CuSnO2 (P4mm) / SevenNet-l3i5 (machine-learned potential) (remark: doubtful: it includes the strain energy of another functional's geometry) / formation energy: -0.8 eV per atom
rock-salt SrSe (Fm$\bar{3}$m) / MACE-MPA-0 (machine-learned potential) / volume per atom: 31 Å^3/atom [lab value: volume = 30.23 Å³/atom (diffraction)]
CeAuSb$_{2}$ (cerium gold antimonide) (P4/nmm) / PBEsol / magnetic moment: 0.1 μB per atom [lab value: saturation moment per atom = 0.41 μB (single crystal, in a saturating field, along c, saturation magnetization near 7 T along the easy c axis)]
VOF$_{3}$ (Pnc2), under biaxial strain of -0.75% in the (100) plane / PBE (remark: doubtful) / m$_{e}$*: 5.36 m₀
KGaSe$_{2}$ (potassium gallium selenide) (I$\bar{4}$2d), under biaxial strain of +2.4% in the (001) plane / r²SCAN / strain energy E$_{s}$: 5.829 meV/atom / mean biaxial stress (tension positive): 1.372 GPa
HfZrCrN$_{3}$ (hafnium zirconium chromium nitride) (P3m1) / PET-OMat-S (machine-learned potential) / formation energy: -1.4 eV per atom
MoVP$_{2}$I$_{2}$ (P$\bar{6}$m2) / LAK / magnetic moment: 0.5 μB per atom
omega-Ti, uniaxial [11$\bar{2}$0] strain of +0.5% / spline MEAM (force field) / lowest zone-centre optic mode frequency (negative when imaginary): 132.0 cm^-1
ordered Sc$_{0.6}$In$_{0.4}$N (I4/mmm), under biaxial strain of -3% in the (001) plane / PBEsol / volume per atom: 11 Å^3/atom
Nb$_{4}$WSi (niobium tungsten silicide) (P4/mcc) / PBE / near-Fermi-level density of states (DOS, window half-width ≈ 0.4 eV): 1.056 states/eV per atom
Ge3SSeTe (P3m1, No. 156), -0.75% biaxial strain in the (11-20) plane / LDA / volume per atom: 22 Å^3/atom
In$_{2}$AlN$_{3}$ (indium aluminum nitride) (Imm2) / PBE / calculated E$_{g}$^dir: 0.599 eV